Computed values

bismuth diselenide in C2/m, [010] axis strained uniaxially by -1.2% | HSE06+D3 | computed band-gap energy 1.29 eV
BaTa2O6 in C2/m | DD-r2SCANH | computed band-gap energy 6.68 eV; vs experiment: BaTa2O6 (orthorhombic): band gap = 4.1 eV
Cs2Pb2AsP in R3m | GW (G₀W₀@PBE) | computed band-gap energy 0.68 eV
Pb3SSeTe in Imm2, lattice parameters set to Sn3SSeTe values | GW (G₀W₀@r2SCAN) | computed band-gap energy 0.51 eV
dizirconium silicide in Pnma, (001) in-plane biaxial strain of +2.4% | DFT (r2SCAN) | computed band-gap energy 0.00 eV; vs experiment: unstrained Zr2Si (tetragonal, I4/mcm): band gap = 0 eV (metallic, no gap)
BiSbTe3 in C2/m | hybrid DFT (HSE06) | computed band-gap energy 0.00 eV
Ir12Co2Ni in I4/m, (001) in-plane biaxial strain of +0.8% | DFT (PBEsol) | computed band-gap energy 0.00 eV
FeCoPd4Ni10 in C2/m, -0.5% uniaxial strain along [010] | HSE03 | computed band-gap energy 0.00 eV
cubic perovskite SrTaO3 in Pm-3m, (110) in-plane biaxial strain of +4.5% | hybrid DFT (HSE06) | computed band-gap energy 0.00 eV
UGeS in I4/mmm | DFT (r2SCAN) | computed band-gap energy 0.00 eV
MgCdZn4Se6 in P3m1 | evGW@r2SCAN | computed band-gap energy 2.43 eV
C8H14O6S2 in P-1 | DFT (LDA) | computed band-gap energy 4.36 eV
hexagonal GST147 in P-3m1, [0001]–[1-100] shear strain: +3% | hybrid DFT (HSE06) | computed band-gap energy 0.54 eV; vs experiment: GeSb4Te7 (amorphous): optical gap = 0.5 eV (film, optical transmission)
silver aluminum ditelluride in I-42d, (100) in-plane biaxial strain of +3% | DFT (r2SCAN) | computed band-gap energy 1.58 eV; vs experiment: unstrained AgAlTe2 (I-42d): band gap = 2.35 eV
YMn3Al3GaO12 in R-3, ↑↑↓ spin order | hybrid DFT (HSE06) | computed band-gap energy 4.48 eV
Mg2Zn2S3Te in Pmmm | r2SCAN+rVV10 | computed band-gap energy 0.00 eV
A15 Mo3Pt in Pm-3n, under 10 GPa | mBEEF | computed band-gap energy 0.00 eV; vs experiment: Mo3Pt (A15, Pm-3n) at ambient pressure: band gap = 0 eV (a metal, no gap)
CuAlSiTe4 in I-4 | DFT (LDA) | computed band-gap energy 1.03 eV
LaCu2BiO2Te2 in Cmm2 | M05 | computed band-gap energy 2.04 eV
NiWSe4 in P2/c, -1.5% uniaxial strain along [100] | DFT (PBEsol) | computed band-gap energy 0.00 eV
Ti4SnS10 in C2/m, +2.4% biaxial strain in the (001) plane | HSE06+D3 | computed band-gap energy 0.96 eV
Rb3CrTe4 in I-43m, -1.5% equibiaxial strain in (001), other strain components zero | HSE12s | computed band-gap energy 0.00 eV
KCd2Zn2As3 in R-3m | vdW-DF-cx (remark: doubtful: the gap is so narrow that the bands may be crossed or inverted) | computed band-gap energy 0.05 eV
oxygen in I4/mmm, under 6 GPa | HSE06+D3(BJ) | computed band-gap energy 0.00 eV
MgRuIn in Amm2 | r2SCAN+D3(BJ)-ATM | computed band-gap energy 0.00 eV
Bi3SbS2Te4 in R3m, (0001) in-plane biaxial strain of -2.4% | HSE06+D3 | computed band-gap energy 1.19 eV
TiSi2O6 in C2, +5.4% shear strain between [001] and [010] | hybrid DFT (HSE06) | computed band-gap energy 6.07 eV
CrCo2Sn in Fm-3m | vdW-DF-cx | computed band-gap energy 0.00 eV
CrVZrN3 in P3m1, (0001) in-plane biaxial strain of +1.5% | PBEsol+DMFT | computed band-gap energy 0.00 eV
In3GaTeSe2S in Cm, Cm order with 0% unlike pairs | r2SCAN+D3(BJ) | computed band-gap energy 0.94 eV
PtZn7Ni in Fmm2 | WC | computed band-gap energy 0.00 eV
NbW3S5Te3 in P3m1 | rev-vdW-DF2 | computed band-gap energy 0.00 eV